Simulation summary

formula	symmetry	case	functional	V/N [Å^3/atom]	observed
GeMoSi	I4mm	-	DFT-PBEsol	14	-
L12 NbRu3	Pm-3m	-	DFT-PBEsol	14	-
Cd3HgTe4	Pm	uniaxially strained by +3% along [010]	DFT-PBE	36	-
O6Si2Ti	C222	at 4 gigapascals	PET-OMAD-S+D3(BJ) (machine-learned potential)	15	-
CSeSnZn	I2_12_12_1	uniaxially strained by +1.5% along [010]	PET-OMAD-S (machine-learned potential)	19	-
CaMg2Sb2	P-3m1	(10-10) biaxial strain, ε = -1.2%	DFT-PBE	28	unstrained CaMg2Sb2 (P-3m1): volume = 28.51 Å³/atom (diffraction)
CuNa4Tl3	P-4m2	-	DFT-PBEsol	24	-
NbS2Se2Sn	P3m1	-	PBE+D3(BJ)	21	-
C7Hf3Nb2Ti2	Imm2	(001) biaxial strain, ε = +1.5%	DFT-PBEsol	11	-
AgAsO3	R3m	-	SevenNet-l3i5 (machine-learned potential)	16	AgAsO3 (Pca21): volume = 13.57 Å³/atom (diffraction)
cubic K3Bi	Fm-3m	-	DFT (LDA)	36	K3Bi (P63/mmc): volume = 45.17 Å³/atom (diffraction)
S3SeW2	P-6m2	-	rev-vdW-DF2	19	-
FeB-type TiSi	Pnma	-	AM05	15	-
thenardite (Na2O4S)	Fddd	uniaxially strained by +2% along [100]	PET-MAD-S 1.6 (machine-learned potential)	13	unstrained Na2O4S (Fddd): volume = 12.67 Å³/atom (diffraction)
TaTiW2	P2/m	-	SevenNet-0 (machine-learned potential)	17	-
GaSb	Fm-3m	-	DFT-PBE	24	-